PbCuPF (space group P4/mmm, No. 123) | r2SCAN | average DOS within approximately ±0.2 eV of the Fermi level 0.193 states/eV per atom | mean Fermi velocity ⟨v_F⟩ 10.59 10⁵ m/s | G_Hill 32.08 GPa | Hill-averaged Young's modulus 83.02 GPa | single-crystal elastic constant C11 83.57 GPa | single-crystal elastic constant C12 34.68 GPa
Ti2HfCN2 (space group Imm2) | r2SCAN | average DOS within approximately ±0.2 eV of the Fermi level 0.352 states/eV per atom
InPN2 (space group P3m1, No. 156), at the lattice parameters of InBN2 | r2SCAN | average DOS within approximately ±0.2 eV of the Fermi level 0.376 states/eV per atom | mean Fermi velocity ⟨v_F⟩ 3.412 10⁵ m/s
beta-Cu2P2O7, at 6 GPa | PBEsol | distance from O to its farthest first-shell neighbor 1.568 Å | relative volume change -6.081 %
SbNb2AsO10 (space group Pm, No. 6) | PET-OMAD-S (machine-learned potential) | mean atomic volume 13.2 Å3/atom
Zn3S2Se (space group P3m1, No. 156), (0001) biaxial strain, ε = +4.5% | PET-OMAD-S (machine-learned potential) | elastic strain energy 34.28 meV atom⁻¹ | ⟨σ_∥⟩ (tension positive) 5.675 GPa
SnSeTe (space group P3m1, No. 156), at the lattice parameters of PtSeTe | LDA (VWN) | computed bandgap 0.00 eV
TiSiO4 (space group Fmmm, No. 69) | MS2 (remark: doubtful: it includes the strain energy of another functional's geometry) | formation enthalpy -2.95 eV atom⁻¹
fluorite TiO2 | PBE | computed minimum direct band gap 1.808 eV; vs experiment: TiO2 (anatase, I41/amd): smallest direct gap = 3.98 eV (experiment quoted from earlier work)
hexagonal diamond Si, +1% [1-100] uniaxial strain | GW (G0W0 from PBE) | computed minimum direct band gap 1.507 eV; vs experiment: unstrained Si (Fd-3m): smallest direct gap = 3.38 eV (298 K, approximate, transition at zone centre, electromodulation reflectance)
ordered Hf0.5Zr0.5In3 (space group I4mm, No. 107) | PET-OMat-S (machine-learned potential) | K_0 75 GPa
Sr3NbTi2O9 (space group P4/mmm, No. 123) | MACE-MPA-0 (machine-learned potential) | single-crystal elastic constant C44 85.39 GPa | ν_H 0.264 | longitudinal sound speed in the polycrystalline material 7.627 km s⁻¹ | isotropic aggregate V_S 4.316 km s⁻¹ | Debye temperature derived from elastic moduli 611.5 K
TiGeO4 (space group Cmmm) | PBE | G_Hill 114.4 GPa | Hill-averaged Young's modulus 288.2 GPa | ν_H 0.260 | longitudinal sound speed in the polycrystalline material 8.440 km s⁻¹ | isotropic aggregate V_S 4.806 km s⁻¹
Mn2P (space group P-62m) | PBE | average DOS within approximately ±0.2 eV of the Fermi level 0.882 states/eV per atom | spin polarization near E_F 50.63 % | maximum site-projected spin moment 2.697 Bohr magnetons; vs experiment: ordered moment = 1.68 μB (hexagonal, for Mn, 4.2 K, Mn II site)
B1 NaH, -2.4% [001] uniaxial strain | TPSS | computed minimum direct band gap 5.109 eV
B27 FeB, (001) biaxial strain, ε = -1% | revPBE | average DOS within approximately ±0.2 eV of the Fermi level 0.800 states/eV per atom | spin polarization near E_F -63.22 % | maximum site-projected spin moment 1.263 Bohr magnetons; vs experiment: unstrained FeB (Pnma): ordered moment = 1.1 μB (for Fe, 4 K, magnetisation)
BiSbO4 (space group P-4m2, No. 115), at 8 GPa | PBE | relative volume change -6.232 %
ZnSiN2 (space group P3m1, No. 156), +0.75% shear deformation between [11-20] and [1-100] | PBE0@PBE | computed bandgap 2.72 eV
LiTi3S6 (space group P-3m1), on the lattice of LiMo3S6 | LDA | average DOS within approximately ±0.2 eV of the Fermi level 0.325 states/eV per atom
ordered ZnS0.25Se0.25Te0.5 (space group P3m1, No. 156) | PBEsol | electron effective mass 0.11 m_0
RuWO5 (space group Amm2, No. 38) | PBEsol | formation enthalpy -1.62 eV atom⁻¹
Ti2CN (space group R-3m, No. 166) | LDA | mean atomic volume 9.4 Å3/atom
body-centered cubic Ti | PBE | mean atomic volume 17.2 Å3/atom; vs experiment: volume = 17.68 Å³/atom (298 K, diffraction)
NiAs-type BaO (space group P63/mmc), -2.4% uniaxial strain along [1-100] | AM05 (remark: doubtful) | electron effective mass 0.50 m_0; vs experiment: unstrained BaO (phase not stated): electron mass = 0.59 m_e (600 K, Hall mobility)